## Pb$_2$Cs$_2$ClBr$_5$ (Fmm2, orthorhombic)
DFT (LDA) results
volume per atom: 36.0 Å³ per atom

## VNi$_3$Te$_8$ (vanadium nickel telluride), 2D slab, +2.25% biaxial strain in its plane
DFT-PBEsol results
electron work function: 4.59 eV

## cadmium fluoride, 2D slab, +2% biaxial strain in its plane
PW91 results
CBM effective mass: 0.56 m₀

## layered perovskite cesium antimony bromide, +2% uniaxial strain along [1-100]
DFT-HSE06 results
theoretical bandgap energy: 2.59 eV
experimental value: unstrained Cs3Sb2Br9 (P-3m1): optical gap 2.66 eV (powder, exciton absorption peak)

## Ti$_3$W$_3$Al$_2$C$_4$ (titanium tungsten aluminum carbide) (P3m1, trigonal)
MACE-MPA-0 (machine-learned potential) results
volume per atom: 12.3 Å³ per atom

## ordered In$_{0.5}$Al$_{0.5}$Sb (Cm, monoclinic), +1% uniaxial strain along [001]
MACE-MPA-0 (machine-learned potential) results
total energy per atom referenced to zero strain: 0.509 meV/atom
uniaxial stress (tension positive): 0.501 GPa

## Sn$_3$ZnO$_4$ (tin zinc oxide), 2D slab, +4.5% biaxial strain in its plane
HSE06@PBE results
theoretical bandgap energy: 3.30 eV

## Mn$_2$NiO$_3$ (manganese nickel oxide) (P$\bar{3}$m1, trigonal)
DFT-PBEsol results
density of states N(E) averaged over approximately E$_F$ ± 0.2 eV: 1.040 states/eV per atom
near-E$_F$ spin polarization: -31.12 %
largest on-site spin moment: 4.112 μB

## NaCl-type sodium bromide, -1.2% biaxial strain in the (001) plane
HSE06@PBE results
theoretical lowest direct bandgap: 5.211 eV
experimental value: unstrained NaBr (Fm-3m): band gap 7.1 eV

## Sr$_2$BiNbO$_6$ (strontium bismuth niobium oxide) (P4/mmm, tetragonal)
WC results
volume per atom: 15.2 Å³ per atom

## MgEu (Pm-3m)
PET-OMat-S (machine-learned potential) results
volume per atom: 32.0 Å³ per atom

## La4ZnAs4O (P-43m), -3% biaxial strain in the (001) plane
PBEsol0 results
theoretical bandgap energy: 0.00 eV